PET-OMat-S (machine-learned potential) run on ordered MgS₀.₈Se₀.₂ (No. 160) finished: formation energy = -1.38 eV/atom
mBJ run on ordered Mg₀.₅Zn₀.₅O (No. 8) finished: computed minimum direct band gap = 3.772 eV [experimental value: Mg0.5Zn0.5O (alloy, P63mc): band gap 4.5 eV (film)]
PBE run on Cd₂AlNbS₆ (No. 146), +0.75% biaxial strain in the (11-20) plane (remark: doubtful) finished: harmonic mean of the directional hole effective masses = 0.409 mₑ
PET-OMAD-S (machine-learned potential) run on cesium strontium bromide (CsSrBr₃) (No. 62), -1.5% uniaxial strain along [010] finished: strain energy = 0.655 meV atom⁻¹, uniaxial stress (tension positive) = -0.349 GPa